Simulation summary

Ag3Sn (P63/mmc)
functional: r2SCAN
computed band gap Eg: 0.0 eV
lab value: Ag3Sn (Pmmn): band gap 0 eV (a metal, no gap)

tetragonal MoSnO4 (I41/a)
functional: DD-RSH-CAM with spin-orbit coupling
computed band gap Eg: 2.8 eV

rhombohedral LiAsTe2 (R-3m)
functional: HSE06+D3
computed band gap Eg: 1.1 eV

rhombohedral Ta3Rb4SbO12 (R3m)
functional: G0W0 with spin-orbit coupling
computed band gap Eg: 4.3 eV

tetragonal MgBaGe (P4/nmm)
functional: HSE06
computed band gap Eg: 0.0 eV

SrHBr (P4/nmm)
functional: HSE06
computed band gap Eg: 4.8 eV

trigonal BeMg5P4 (P-3m1)
functional: HSE06
computed band gap Eg: 1.4 eV

monoclinic barium tellurite (BaTeO3) (P21/m)
functional: DD-r2SCANH with spin-orbit coupling
computed band gap Eg: 5.0 eV
lab value: band gap 3.7 eV (powder, diffuse reflectance)